DFT results

## Cd5OTe4 [I-4m2]
GGA-PBEsol results
theoretical E<sub>g</sub> (direct): 0.412 eV

## MgScGaO4 [Imma]
HISS results
theoretical E<sub>g</sub> (direct): 5.807 eV

## ordered Ba<sub>0.5</sub>Sr<sub>0.5</sub>In<sub>2</sub>O<sub>4</sub> [P-31m]
r2SCAN+D3(BJ)-ATM results
theoretical E<sub>g</sub> (direct): 1.741 eV

## silver orthotellurate [R-3]
HISS+SOC results
theoretical E<sub>g</sub> (direct): 2.462 eV

## trirutile-type magnesium tantalate, +0.8% uniaxial strain parallel to [110]
DD-RSH-CAM results
theoretical E<sub>g</sub> (direct): 5.525 eV
measured: unstrained MgTa2O6 (P42/mnm): band gap 4.28 eV (absorption edge in optical transmission)

## Ga<sub>2</sub>PbBr<sub>6</sub> [R3], (0001)-plane biaxial strain: -4.5%, cell clamped out of plane
DFT-LDA results
theoretical E<sub>g</sub> (direct): 2.455 eV

## ilmenite cadmium metastannate [R-3], -1.5% uniaxial strain parallel to [11-20]
evGW0@r2SCAN results
theoretical E<sub>g</sub> (direct): 2.794 eV
measured: unstrained CdSnO3 (ilmenite, R-3): band gap 3.07 eV

## GaAl<sub>2</sub>BN<sub>4</sub> [I-4]
MS1 results
theoretical E<sub>g</sub> (direct): 3.633 eV

## PbCdSSe [C2/m]
rVV10 results
theoretical E<sub>g</sub> (direct): 0.932 eV

## Ge2N2O [Cmc21]
HSE results
theoretical E<sub>g</sub> (direct): 4.563 eV

## BaMgPF [P4/nmm], lattice fixed to that of BaMgAsF
SCAN results
theoretical E<sub>g</sub> (direct): 2.130 eV

## Ca<sub>3</sub>As<sub>2</sub>P [P-62m]
r2SCAN+D3(BJ) results
theoretical E<sub>g</sub> (direct): 1.329 eV

## ordered Na<sub>0.5</sub>Li<sub>1.5</sub>SrS<sub>2</sub> [Cm], lattice fixed to that of NaLi<sub>3</sub>Sr<sub>2</sub>Se<sub>4</sub>
HSE results
theoretical E<sub>g</sub> (direct): 4.005 eV

## Li4AgBr5 [R3m]
PBE0-1/3 results
theoretical E<sub>g</sub> (direct): 5.226 eV

## PNO<sub>2</sub>F<sub>6</sub> [C2/m], at a pressure of 3 GPa
DFT-LDA results
theoretical E<sub>g</sub> (direct): 4.051 eV

## magnesium pyroarsenate [C2/m], at a pressure of 15 GPa
PBEsol+SOC results
theoretical E<sub>g</sub> (direct): 4.158 eV

## Rb<sub>2</sub>SeI<sub>6</sub> [Fm-3m]
DFT-LDA results
theoretical E<sub>g</sub> (direct): 1.111 eV

## barium aluminum tantalate [Fm-3m]
HSE results
theoretical E<sub>g</sub> (direct): 5.175 eV

## Cd3Hg2S4Se [R3m]
HSE results
theoretical E<sub>g</sub> (direct): 1.008 eV

## Rb<sub>2</sub>SBr<sub>4</sub> [I4/mmm]
optB88-vdW results
theoretical E<sub>g</sub> (direct): 1.694 eV

## CsNa<sub>2</sub>LaI<sub>6</sub> [R3]
DD-RSH-CAM results
theoretical E<sub>g</sub> (direct): 5.788 eV

## Ruddlesden–Popper cesium tetrachlorocadmate
optB88-vdW results
theoretical E<sub>g</sub> (direct): 3.366 eV

## ordered MoSe<sub>1.5</sub>Te<sub>0.5</sub> [P-6m2]
GW (G0W0 from HSE06) results
theoretical E<sub>g</sub> (direct): 1.103 eV
measured: MoSe1.5Te0.5 (alloy, P63/mmc): optical gap 1.42 eV (1 layer, photoluminescence peak)

## chalcopyrite ZnGeAs2 [I-42d], -1% uniaxial strain along [100]
GW (G0W0 from HSE06) results
theoretical E<sub>g</sub> (direct): 1.334 eV
measured: unstrained ZnGeAs2 (I-42d): band gap 1.15 eV